Mg2Ni4C (Fd-3m) was studied in DFT (r2SCAN), where its calculated band-gap energy equals 0.00 eV.
RbSmGeSe4 (P212121) was studied in HSE06+D3 (remark: 4f levels left out), where its calculated band-gap energy equals 2.45 eV. In the lab, it shows a band gap of 2.2 eV.